DFT results

- CoSn2 (space group I4/mcm), -1.5% biaxial strain in the (001) plane: PBEsol computed band-gap energy 0.00 eV
- Sn (space group Pm-3m): PBE+D3(BJ) volume per atom 28.1 A^3/atom [measured: Sn (I41/amd): volume = 27.06 Å³/atom (298 K, diffraction)]
- tetragonal CsNaSnN2 (space group P-4m2): PBEsol theoretical density 4.674 g cm⁻³, mean NN distance 2.405 Å, lattice parameter a 3.974 Å, unit-cell parameter c 6.808 Å, ⟨d⟩ from the Na site to its 4 NNs 2.228 Å
- MoTe2, sheet: PBE computed minimum direct energy gap 1.083 eV
- monoclinic NaCrO2 (space group C2/m): r2SCAN electron band mass 1.13 m0
- Au2TiMoO6 (space group P4/mmm): CHGNet 0.3.0 (machine-learned potential) lowest optical-branch frequency at the BZ center (negative for an imaginary mode) -353.5 cm⁻¹
- AuNiZn2 (space group Fm-3m): PBEsol volume per atom 13.5 A^3/atom
- monoclinic ZrSi3C2Ge2 (space group Pm): SevenNet-l3i5 (machine-learned potential) lowest optical-branch frequency at the BZ center (negative for an imaginary mode) 62.34 cm⁻¹
- B2 PtHf: PBE theoretical density 16.84 g cm⁻³, mean NN distance 2.881 Å, lattice parameter a 3.327 Å, ⟨d⟩ from the Hf site to its 10 NNs 2.970 Å [measured: a = 3.23 Å (diffraction)]
- monoclinic Ta2PdS6 (space group C2/m), +1.5% strain applied along the [010] axis: PBE+D3(BJ) volume per atom 18.8 A^3/atom [measured: unstrained Ta2PdS6 (C2/m): volume = 19.25 Å³/atom (diffraction)]
- hexagonal ordered MnSe0.5Te0.5 (space group P-6m2), -3.6% strain applied along the [0001] axis: PBE magnetic moment 0.00 μB per atom
- cubic Li2ScInI6 (space group Fm-3m): PBE directional harmonic mean hole mass ⟨1/m_h*⟩⁻¹ 0.515 m0
- Fe2PtPd (space group Pmmm): r2SCAN+rVV10 magnetic moment 1.75 μB per atom
- tetragonal WS2 (space group P4_2/mnm): PET-OMAD-S (machine-learned potential) (remark: without LO-TO splitting) highest-frequency Γ mode without LO–TO splitting 499 cm⁻¹ [measured: WS2 (P63/mmc): highest zone-centre phonon = 438 cm⁻¹ (at 300 K, by infrared reflectance, on a pressed pellet)]
- hexagonal CaCdAsCl (space group P-6m2): HSEsol computed band-gap energy 0.70 eV
- cubic CoRh2O4 (space group Fd-3m): r2SCAN largest atomic spin magnetic moment 2.574 Bohr magnetons [measured: ordered moment = 3.11 μB (cubic spinel, for Co, 4 K, neutron powder diffraction)]
- orthorhombic Te (space group Pmma): PW91 (remark: doubtful: it includes the strain energy of another functional's geometry) structural energy difference relative to the C2/m form 0.15 meV atom⁻¹
- cubic RuAl (space group P2_13): rev-vdW-DF2 density of states N(E) averaged over approximately E_F ± 0.2 eV 0.736 states/eV per atom
- cubic HfO2 (space group Fm-3m): PBEsol volume per atom 10.7 A^3/atom [measured: volume = 11.15 Å³/atom (diffraction)]
- MoS2, sheet, biaxially strained in plane by -1.2%: PBEsol computed minimum direct energy gap 1.943 eV
- GaSe, sheet, uniaxially strained by +1% along a shortest lattice vector: r2SCAN E_strain 0.612 meV atom⁻¹, uniaxial membrane stress (negative in compression) 0.757 N/m
- tetragonal Bi2O2Se (space group I4/mmm), -2.4% strain applied along the [001] axis: MS2 lowest optical-branch frequency at the BZ center (negative for an imaginary mode) 51.07 cm⁻¹
- orthorhombic Na6Cl5Br (space group Cmmm), biaxial ε_∥ = -1%, (010) plane: PBE (remark: without LO-TO splitting) highest-frequency Γ mode without LO–TO splitting 206 cm⁻¹
- monoclinic ordered Mg0.25Cd0.375Hg0.375O (space group Pm): PBEsol volume per atom 15.3 A^3/atom